Computed values

Cu₇Sn₄ReSe₄S₈ (P1, #1) by r2SCAN => magnetic moment 0.0 μB/atom
Ra2IrO5 (Pnma) by HSE06 => calculated energy gap 1.9 eV
Nd₅Ir₂Pb (I4/mcm, #140) by r2SCAN (remark: 4f moments left out; the magnetic order is undecided) => magnetic moment 0.1 μB/atom
potassium aluminate (Fd3̄m, #227) by r²SCAN+rVV10 => K_0 101 GPa
ordered CdSe₀.₅S₀.₅ (P4̄m2, #115) by r²SCAN+rVV10 => elongation ratio of the Wulff shape 1, equilibrium crystal shape (ECS) flatness 1.01, area fraction of the dominant facet family in the Wulff shape 64 %, weighted surface energy γ̄ (Wulff shape) 0.524 J/m^2, energy of formation of a 5 nm nanocrystal -0.635 eV per atom, Wadell sphericity of the Wulff polyhedron 0.92
YZr2N2 (Immm), neutral N vacancy, N-rich by r2SCAN => defect formation energy 4.4 eV
LuMoO₄ (C2/c, #15) by r2SCAN => enthalpy of formation -2.9 eV per atom
Lu₂CoAl₄Si₂ (I4/mmm, #139) by r2SCAN => magnetic moment 0.0 μB/atom
Co₂₈Al (I4̄3m, #217), Pᵢ center by r2SCAN => P binding energy (one added atom) -1.31 eV, volume change on inserting one P atom 15.0 Å^3, Δμ_tot of the cell upon incorporation of a single P atom -1.51 μB
ordered Sc₂Ge₁.₈₇₅Si₀.₁₂₅O₇ (R3̄m, #166) by r2SCAN => ρ_calc 5.15 g/cm^3, energy above the convex hull of competing phases 5 meV/atom, atomization energy per atom 6.06 eV per atom
ordered Cd₀.₇₅Zn₀.₂₅S (P4̄3m, #215) by r²SCAN+rVV10 => enthalpy of formation -0.8 eV per atom
Y₃InO₆ (R3̄, #148) by r²SCANh => calculated E_g^dir 5.26 eV, ρ_calc 5.51 g/cm^3, energy above the convex hull of competing phases 8 meV/atom; vs expt.: Y1.5In0.5O3 (alloy, Ia-3): band gap 4.7 eV (film, UV-vis transmission)
RhPS (P2₁3, #198) by r2SCAN => atomic volume 15 A^3/atom
Fe3Si (Fm-3m) by r2SCAN => maximum on-site magnetic moment 2.65 μB, magnetization 1.72 T, magnitude of the spin polarization at the Fermi level 39 %, ferromagnetic stabilization energy relative to the lowest competing magnetic order 78 meV per magnetic atom; vs expt.: ordered moment 2.2 μB (DO3, for Fe, B site), saturation magnetisation 1.24 T
LiMg₂₄Ni₇O₃₂ (P4/mmm, #123) by r2SCAN => elastic shear modulus 127 GPa, elastic modulus 306 GPa
LiAlTiO₄ (Imma, #74) by DD-r²SCANH => DD-r2SCANH minimum direct gap minus fundamental gap 0.00 eV